Simulation summary

[GGA-PBEsol] orthorhombic lanthanum tantalate [Pmn21], on the lattice of LuTaO4: calculated minimum direct band gap = 4.249 eV
[GGA-PBE] t-hafnium oxide, -3% biaxial strain in the (110) plane: calculated minimum direct band gap = 4.459 eV [lab value: unstrained HfO2 (monoclinic, P21/c): smallest direct gap 5.61 eV (powder, 300 K, diffuse reflectance)]
[GW (G0W0@PBE)] rhombohedral RbO3Br [R3m]: calculated minimum direct band gap = 6.764 eV
[HSE06@PBE] monoclinic ordered Ge0.5Si0.5O2 [P21/c]: calculated minimum direct band gap = 4.963 eV
[GGA-PBEsol] monoclinic YScAl4N6 [Cm], on the lattice of YScGa4N6: calculated minimum direct band gap = 2.869 eV
[GW (G0W0@PBE)] sphalerite (zinc sulfide), +0.8% biaxial strain in the (001) plane: calculated minimum direct band gap = 3.265 eV [lab value: unstrained ZnS (zinc blende, F-43m): band gap 3.68 eV (direct, bulk)]
[HSE06@PBE] B2HfO5 [P21/c]: calculated minimum direct band gap = 6.599 eV
[GGA-PBEsol] wurtzite lithium fluoride [P63mc], +1% biaxial strain in the (0001) plane: calculated minimum direct band gap = 7.507 eV [lab value: unstrained LiF (Fm-3m): band gap 14.2 eV]
[HSEsol] trigonal Ca3SiS [P3m1], at 2 GPa: calculated minimum direct band gap = 1.339 eV
[HSEsol] tetragonal ordered Zr0.5Ti0.5O2 [I-4m2], +1.5% uniaxial strain along [001]: calculated minimum direct band gap = 3.891 eV [lab value: unstrained Zr0.5Ti0.5O2 (alloy, Pbcn): band gap 3.65 eV (diffuse reflectance at room temperature)]
[PBE0] h-boron nitride: calculated minimum direct band gap = 5.607 eV [lab value: BN (hexagonal (layered), P63/mmc): smallest direct gap 6.42 eV (film, 300 K, photocurrent excitation spectroscopy)]
[HSE] Ba2CaTi3O9 [P-3m1]: calculated minimum direct band gap = 3.451 eV
[HSE] tetragonal CsPbClBr2 [P4/mmm], at 1 GPa: calculated minimum direct band gap = 2.384 eV [lab value: CsPbClBr2 (alloy, Pnma) at ambient pressure: band gap 2.59 eV]
[r²SCAN] ScCdInO4 [R3m], +2.4% biaxial strain in the (0001) plane: calculated minimum direct band gap = 1.722 eV
[LDA] tetragonal Ba2ZrTiO6 [P4mm], +3% biaxial strain in the (110) plane: calculated minimum direct band gap = 1.917 eV
[LDA] orthorhombic magnesium tin nitride [Pna21]: calculated minimum direct band gap = 1.136 eV [lab value: MgSnN2 (alloy, Fm-3m): band gap 2.3 eV]
[HSE06@PBE] T1-phase NaNbO3 [Cmcm]: calculated minimum direct band gap = 3.551 eV [lab value: NaNbO3 (Pbcm): smallest direct gap 4.45 eV (295 K, spectroscopic ellipsometry)]
[HSE06@PBE] zinc telluride, -1.5% biaxial strain in the (001) plane, other dimensions held: calculated minimum direct band gap = 2.052 eV [lab value: unstrained ZnTe (F-43m): band gap 2.28 eV (298 K)]
[LAK] CdZnSSe [P3m1], +3.6% uniaxial strain along [0001], other dimensions held: calculated minimum direct band gap = 1.333 eV [lab value: Cd0.5Zn0.5S0.5Se0.5 (wurtzite, P63mc): band gap 2.43 eV (film, 300 K, optical transmission)]
[LDA+U] Y2HfTiO7 [Cm], -3% biaxial strain in the (010) plane, other dimensions held: calculated minimum direct band gap = 4.450 eV
[HSE] trigonal W2Mo2Se7Te [P3m1]: calculated minimum direct band gap = 1.217 eV
[GGA-PBE] monoclinic ordered Ge0.5Si2.5N4 [Pm], +3% uniaxial strain along [010], other dimensions held: calculated minimum direct band gap = 3.743 eV
[LDA] 2H-chromium diselenide: calculated minimum direct band gap = 0.732 eV [lab value: CrSe2 (1H (trigonal prismatic) monolayer, P63/mmc): band gap 0.75 eV (monolayer, film, nanostructure, scanning tunneling spectroscopy)]
[r²SCAN] triclinic NaH2P3O9 [P-1], on the lattice of NaH2As3O9: calculated minimum direct band gap = 5.719 eV